We ran r2SCAN+SOC on ZnRh2Nb (P4/mmm) and found that its theoretical bandgap energy is 0.0 eV.
We ran PBEsol on Sc2PN (P4/mmm) and found that its lowest zone-center optical phonon frequency (negative if imaginary) is -166.6 cm-1.
When Sc4AuIn3 (P4/mmm) is calculated with AM05 (remark: doubtful: it includes the strain energy of another functional's geometry), the ΔH_f is -0.5 eV/atom.
When SrGaN (P4/nmm) (-1% uniaxial strain along [100]) is calculated with HSE06 (remark: without LO-TO splitting), the ω_max(Γ) is 719 cm-1.
When CaAgSeI (R-3m) is calculated with DD-PBE0, the theoretical direct gap E_g,dir is 2.881 eV.
When FeGaSn (F-43m) is calculated with HSEsol (remark: not the ground state; doubtful), the atomic volume is 17 Å^3/atom.
We ran optB88-vdW+U on HfGeN2O (I4mm) and found that its atomic volume is 16 Å^3/atom.
When CdLiKSe2 (I-4m2) is calculated with r2SCAN, the hole effective mass m_h* harmonically averaged over directions is 0.599 mₑ.
When Al2PBi (I-42d) is calculated with PBEsol, the ΔH_f is -0.2 eV/atom.
We ran HSE06 on CaSrBa2S4 (Cmmm) and found that its theoretical bandgap energy is 3.2 eV.
When ZnYAsO (R-3m) is calculated with PBEsol, the ΔH_f is -1.9 eV/atom.
We ran PBEsol+DMFT on L12 AuPd3 (Pm-3m) and found that its largest long-lived d-shell local moment in the paramagnetic state is 0.109 μ_B, its maximum equal-time d-shell moment is 0.699 μ_B and its effective mass enhancement is 1.205.
When Fr2Na3ICl4 (Cm) is calculated with r2SCAN, the ΔH_f is -2.0 eV/atom.
When stannite copper zinc silicon sulfide is calculated with HSE06 (remark: doubtful: the cell isn't fully relaxed), the effective mass of electrons is 0.24 mₑ.
When In2Ga3AsSb4 (R3m) is calculated with TPSS, the theoretical bandgap energy is 0.0 eV.
When AlYLaIn (F-43m) is calculated with LDA, the ΔH_f is -0.5 eV/atom.
When SrLiCu2 (R-3m) is calculated with r2SCAN (remark: doubtful), the density of states N(E) averaged over approximately E_F ± 0.2 eV is 0.339 states/eV per atom.
We ran LDA on Ga2NSb (Pmc21) (external pressure of 6 GPa) and found that its density of states N(E) averaged over approximately E_F ± 0.2 eV is 0.208 states/eV per atom.
We ran PBEsol+D4 on Cs3SeO4F (P-43m) and found that its static dielectric constant ε_0 is 7.
When Ga2In3P2Sb3 (R3m) is calculated with r2SCAN, the lowest zone-center optical phonon frequency (negative if imaginary) is 29.16 cm-1.
We ran TM on Ti2TaAl3 (P2/m) and found that its atomic volume is 16 Å^3/atom.
We ran LDA on Sr2Zn (I4/mmm) (remark: doubtful) and found that its density of states N(E) averaged over approximately E_F ± 0.2 eV is 0.786 states/eV per atom and its ⟨v_F⟩ is 4.361 10⁵ m/s.
When strontium disulfide (C2/c) is calculated with PBEsol (remark: doubtful), the average high-frequency dielectric constant is 6.149 and the n_∞ (orientational average) is 2.480.
When AgBC4P3N (R3m) is calculated with PBEsol, the ΔH_f is 0.9 eV/atom.
We ran r2SCAN on TlBa2SbO6 (I4/m) (remark: doubtful: the cell is unstable against strain in DFT) and found that its shear modulus (VRH average) is 23.02 GPa, its Young's modulus (Voigt–Reuss–Hill average) is 65.23 GPa, its elastic modulus C11 is 215.2 GPa, its elastic modulus C12 is 81.58 GPa, its elastic modulus C13 is 97.09 GPa and its elastic modulus C33 is 192.2 GPa.
In the lab, CuPd (Pm-3m) shows a volume of 13.34 Å³/atom (diffraction). When B2 CuPd (Pm-3m) is calculated with HISS, the atomic volume is 14 Å^3/atom.
When SeOF2 (Pca21) is calculated with optPBE-vdW, the theoretical bandgap energy is 4.2 eV.
When Ag2PdY3 (P4/mmm) is calculated with HSE06, the bulk modulus K is 73 GPa.
We ran LAK on ZnCu4Hf (F-43m) and found that its density of states N(E) averaged over approximately E_F ± 0.4 eV is 0.231 states/eV per atom.
We ran HSEsol on FeV2 (P-3m1) (external pressure of 2.5 GPa) and found that its density of states N(E) averaged over approximately E_F ± 0.2 eV is 0.255 states/eV per atom.
When Pd3Ru (Pm-3m) is calculated with LDA, the bulk modulus K is 260 GPa.
When HfGeS2 (R-3m) is calculated with HSE06, the theoretical bandgap energy is 0.0 eV.